Calculated properties

HfZrSe₄ (space group R3̄m, no. 166) | PET-OMat-S (machine-learned potential) | V/N 22 A^3/atom
FeO (space group Fm-3m) | LDA | V/N 9 A^3/atom; vs measured: volume = 10.12 Å³/atom (298 K, diffraction)
Y₁₁Mn₄In₉ (space group Cmmm, no. 65) | PBE | V/N 25 A^3/atom
Sc₄CuAgAl₂ (space group P4/mmm, no. 123), -1% isotropic strain within the (001) plane | MACE-MPA-0 (machine-learned potential) | V/N 19 A^3/atom
Ba₂HfPbO₆ (space group P4/mmm, no. 123) | PET-MAD-S 1.6+D3(BJ) (machine-learned potential) | V/N 15 A^3/atom
AgCrSe₂ (space group R3m, no. 160), -3% isotropic strain within the (112̄0) plane | PBE | V/N 21 A^3/atom; vs measured: unstrained AgCrSe2 (R3m): volume = 20.74 Å³/atom (300 K, diffraction)
InS (space group P63/mmc), started as wurtzite | PBE+D3(BJ) | V/N 27 A^3/atom; vs measured: InS (Pnnm): volume = 23.29 Å³/atom (diffraction)
NaIn₃ (space group Pm3̄m, no. 221) | MACE-MPA-0 (machine-learned potential) | V/N 26 A^3/atom
PtNiCu₂Al₄ (space group Pmmm, no. 47) | PBE | V/N 13 A^3/atom
TiV4Si3 (space group I4/mcm), -2.4% biaxial strain in the (001) plane | PBE | V/N 13 A^3/atom
CdPbO₂ (space group P4/mmm, no. 123) | PET-OMat-S (machine-learned potential) | V/N 16 A^3/atom
Ni2Sn (space group P63/mmc), at 10 GPa | PBEsol | V/N 13 A^3/atom
Na₂Cu₄S₃ (space group C2/m, no. 12), -1.2% isotropic strain within the (010) plane | PBEsol | V/N 16 A^3/atom; vs measured: unstrained Na2Cu4S3 (C2/m): volume = 16.50 Å³/atom (diffraction)
Fe₇Co (space group Cmmm, no. 65) | MACE-MPA-0 (machine-learned potential) | V/N 12 A^3/atom
SnSi₂O₆ (space group C2, no. 5), -2% [100] uniaxial strain | LDA | V/N 13 A^3/atom
CsCl-type AuZn | LDA | V/N 15 A^3/atom; vs measured: volume = 15.58 Å³/atom (diffraction)